First-principles data

Task: estimate the r2SCAN+U result for Co$_3$Sb$_4$O$_6$F$_6$ (No. 146).
Answer: atomic volume 14.4 A^3/atom
In the lab, Co3Sb4O6F6 (I-43m) shows a volume of 14.38 Å³/atom (293 K, diffraction).

Task: estimate the PBE0 result for P on Si's site next to P on Si's site in beta-Si3N4 (P63/m) (remark: some electrons of P_Si–P_Si(-4) may be the host's own; P_Si–P_Si(-4) may not be converged).
Answer: ε(-4/-2) − E$_v$ 5.79 eV

Task: estimate the r2SCAN result for Nb$_2$RuPtSn$_2$ (110) (No. 122) (terminated by Nb$_2$RuPtSn$_2$ over Nb$_2$RuPtSn$_2$).
Answer: average surface stress (f$_{xx}$ + f$_{yy}$)/2 (positive in tension) 2.1 N/m

Q: What does r2SCAN with HSE06 band edges give for F on O's site in Mg3Al2Si3O12 (Ia-3d) (in the growth that favours it most)?
A: The ΔE$_f$(q = +1) with the Fermi energy at the VBM is -2.99 eV, the ΔE$_f$(q = 0) with the Fermi energy at the VBM is 3.25 eV and the ΔE$_f$(q = -1) with the Fermi energy at the VBM is 8.32 eV.

Task: estimate the r2SCAN result for La$_2$ScCrS$_6$ (010) (No. 14) (terminated by S over S and La).
Answer: surface energy σ 0.76 J/m^2

Q: What does HSE06 give for Y$_2$CrO$_6$ (110) (No. 15) (terminated by O (out of 4 O) over O, Cr, O, 3 O (out of 4 O) and Y, from the bulk band edges)?
A: The ionization potential (IP) is 8.86 eV.

Q: What does r2SCAN give for the (10-10) surface of YAuSi (P63/mmc) (ending in half a plane of Y over AuSi)?
A: The WF is 2.51 eV.

Task: estimate the r2SCAN+rVV10 result for the (100) surface of FeC6H2O4N2·2H2O (P-1) (ending in H (out of H2O) over HO (out of H2O) and O, from the bulk band edges).
Answer: electron affinity (EA) 3.97 eV

Q: What does HSE06 give for LiGaCl$_4$ (010) (No. 14) (terminated by Li over Cl, from the bulk band edges)?
A: The ionization potential (IP) is 8.89 eV.

Q: What does DD-RSH-CAM give for Mg on Zn's site in MgZn7O8 (P3m1) (site 1b at 1/3 2/3 0.5)?
A: The ε(0/+2) − E$_v$ is 0.23 eV and the E$_c$ − ε(0/+2) is 4.14 eV.

Q: What does DD-RSH-CAM give for interstitial Sn in Ba2Sn (Pnma) (remark: further charges may be stable)?
A: The ε(0/+1) − E$_v$ is 0.18 eV and the donor ionization energy (0/+1) is 0.07 eV.

Task: estimate the r2SCAN result for Br diffusing interstitially in bixbyite In$_2$O$_3$ (charge state +1) (remark: this method missed its lab check).
Answer: energy barrier for migration in three dimensions 1.11 eV

Q: What does PBE0 give for a N–B defect pair (N$_{i}$–B$_{Al}$) in wurtzite AlN?
A: The ε(+2/+3) − E$_v$ is 0.75 eV, the ε(+1/+2) − E$_v$ is 1.65 eV, the ε(0/+1) − E$_v$ is 2.01 eV and the acceptor ionization energy (-1/0) is 3.13 eV.

Q: What does r2SCAN with HSE06 band edges give for an O monovacancy (VO) in melilite-type Sr$_2$ZnSi$_2$O$_7$ (site multiplicity 4, Wyckoff letter e, coordinates 0.36 0.86 0.74) (remark: further charges may be stable)?
A: The ZPL position for electron capture by a center of charge +1 is 3.04 eV, the relaxation energy E$_{rel}$ (electron capture, initial charge +1) is 1.40 eV, the avg. phonon energy (e⁻ capture at q = +1) is 66 meV, the Huang–Rhys factor (lower bound) for electron capture in the +1 charge state is 21.1, the classical electron capture barrier for charge state +1 is 0.49 eV and the peak photon energy emitted if electron capture by the +1 charge state is radiative is 1.65 eV.

Q: What does r2SCAN give for the (0001) surface of CaZn2N2 (P-3m1) (ending in Zn over N)?
A: The surface energy σ is 0.93 J/m^2.

Q: What does r2SCAN+rVV10 with HSE06 band edges give for F on O's site in Rb5LiO2Te (P4/mmm)?
A: The donor ionization energy (0/+1) is 0.10 eV.

Q: What does HSE06 give for the (110) surface of Co-åkermanite (Ca$_2$CoSi$_2$O$_7$) (terminated by SiO over 2 O, from the bulk band edges)?
A: The ionization potential (IP) is 5.76 eV.

Q: What does r2SCAN give for the (201) surface of Y3SeO7 (C2221) (ending in O over Se and, on the other side, ending in O over Y)?
A: The azimuthally averaged mean surface stress (tensile > 0) is 0.5 N/m.

Task: estimate the PBE0 result for Ga on Zn's site next to Sn on Zn's site in wurtzite ZnO (P63mc).
Answer: ε(+1/+3) − E$_v$ 2.39 eV

Task: estimate the HSE06 result for interstitial H (H$_{i}$) in DyBi$_2$O$_4$I (No. 123) (remark: 4f levels left out).
Answer: ε(0/+1) − E$_v$ 2.17 eV and donor ionization energy (0/+1) 0.00 eV

Task: estimate the HSE06 result for the (011) surface of MoTe2O7 (P21/c) (ending in half a plane of O over Te, from the bulk band edges).
Answer: ionization potential (IP) 8.51 eV

Task: estimate the HSE06 result for a F–Si defect pair (F$_{i}$–Si$_{Hf}$) in baddeleyite-type HfO$_2$ (remark: Si_Hf–F_i(+2) can rearrange into a lower defect; Si_Hf–F_i can rearrange into a lower defect; the host may rearrange around Si_Hf–F_i(+2); F_i(+1) can rearrange into a lower defect; F_i can rearrange into a lower defect).
Answer: binding energy of the complex (Si$_{Hf}^{+1}$ + F$_{i}^{+1}$ -> (Si$_{Hf}$–F$_{i}$)$^{+2}$, energy cost of separating the pair) 0.32 eV

Q: What does r2SCAN+U give for a randomly substituted solid solution of V$_x$Ru$_{1-x}$O$_2$ (x = 0.75) (No. 51) (remark: The cell didn't keep the structure that is given, since the atoms of one kind of site moved 0.13 Å together, so its values are those of a distorted form)?
A: The average magnitude of the local Ru spin moment (atomic spheres) is 0.97 Bohr magnetons, the average magnitude of the local V spin moment (atomic spheres) is 0.85 Bohr magnetons and the average magnitude of the local O spin moment (atomic spheres) is 0.05 Bohr magnetons.

Q: What does HSE06 give for antisite Cl on the O sublattice (ClO) in Ca(OH)Cl (No. 186)?
A: The ε(-1/+1) − E$_v$ is 4.29 eV and the E$_c$ − ε(-1/+1) is 2.61 eV.

Task: estimate the r2SCAN result for Sc$_6$Al$_2$O (110) (No. 225) (terminated by Sc (out of 4 Sc) over Sc$_2$Al$_2$O).
Answer: WF 3.21 eV

Task: estimate the r2SCAN+rVV10 with HSE06 band edges result for Cu substituting for Mg (CuMg) in NiAs-type MgTe (remark: further charges may be stable).
Answer: ZPL position for electron capture by a center of charge 0 0.82 eV, relaxation energy E$_{rel}$ (electron capture, initial charge 0) 0.26 eV, avg. phonon energy (e⁻ capture at q = 0) 19 meV, Huang–Rhys factor (lower bound) for electron capture in the 0 charge state 13.8, classical electron capture barrier for charge state 0 0.30 eV and peak photon energy emitted if electron capture by the 0 charge state is radiative 0.56 eV

Q: What does HSE06 give for Ba$_2$B$_2$O$_5$ (001) (No. 14) (terminated by O over Ba, from the bulk band edges)?
A: The ionization potential (IP) is 5.51 eV.

Q: What does r2SCAN+rVV10 give for SrCaAuBi (331) (No. 216) (terminated by a half-occupied layer of Au over Ca, from the bulk band edges)?
A: The ionization potential (IP) is 3.36 eV.

Q: What does HSE06 give for apatite-type Ba$_5$V$_3$O$_{12}$F (10-10) (terminated by Ba over O, from the bulk band edges)?
A: The ionization potential (IP) is 6.80 eV.

Q: What does r2SCAN with HSE06 band edges give for Mn substituting for Sc (MnSc) in Sc$_6$WO$_{12}$ (No. 148) (remark: further charges may be stable)?
A: The unpaired-spin count for q = +2 is 2, the unpaired-spin count for q = +1 is 3, the unpaired-spin count for q = 0 is 4 and the unpaired-spin count for q = -1 is 5.

Task: estimate the r2SCAN result for melilite-type Sr$_2$MnGe$_2$OS$_6$.
Answer: atomic volume 23.6 A^3/atom
When it is measured, the volume is 23.42 Å³/atom (293 K, diffraction).

Task: estimate the HSE06 result for Cl substituting for O (ClO) in baddeleyite-type TiO$_2$ (site multiplicity 4, Wyckoff letter e, coordinates 0.44 0.18 0.65) (remark: further charges may be stable).
Answer: ε(0/+1) − E$_v$ 3.30 eV and donor ionization energy (0/+1) 0.54 eV